DFT results

[r²SCANh] orthorhombic CaO3Sn: average volume per atom = 12.3 Å3/atom; vs experimental value: volume 12.42 Å³/atom (diffraction)
[GGA-PBE] Os4Ta3Ti2W (R-3m): crystal density = 16.61 g/cm3, E_hull (compound itself excluded from the hull) = -4 meV/atom, cohesive energy of the solid = 8.16 eV per atom, density of states at the Fermi level = 0.25 per eV per atom
[HSE06] Cr3Li4MoO8 (R-3m): magnetization M = 0.00 μB/atom
[r²SCAN] Al4GdLa (F-43m): average volume per atom = 21.5 Å3/atom
[r²SCAN+rVV10] FRb (R3m): formation enthalpy = -2.91 eV per atom; vs experimental value: FRb (Fm-3m): formation enthalpy -549.3 kJ/mol (298 K)
[r²SCAN+rVV10] AgAuP3 (C2/m): crystal density = 6.88 g/cm3, cohesive energy of the solid = 3.61 eV per atom
[r²SCAN+D4] AcBr3 (R-3): crystal density = 4.47 g/cm3, E_hull (compound itself excluded from the hull) = 171 meV/atom; vs experimental value: AcBr3 (P63/m): density 5.85 g/cm³ (298 K)
[r²SCAN+rVV10] B2NpO6 (C2): average volume per atom = 12.4 Å3/atom
[HSE06] Br4Fr3Ra2Sb (P-3m1): theoretical band gap = 1.22 eV
[r²SCAN] LiBO2 (R3): crystal density = 1.86 g/cm3, E_hull (compound itself excluded from the hull) = 77 meV/atom, cohesive energy of the solid = 5.85 eV per atom; vs experimental value: LiBO2 (phase not stated): density 2.18 g/cm³ (298 K, monoclinic)
[r²SCAN] BC7K (P-6m2), nonmagnetic calculation: crystal density = 1.89 g/cm3, cohesive energy of the solid = 6.83 eV per atom
[r²SCAN] Li7Sn2 (Imma): average volume per atom = 18.2 Å3/atom; vs experimental value: Li7Sn2 (Cmmm): volume 17.84 Å³/atom (diffraction)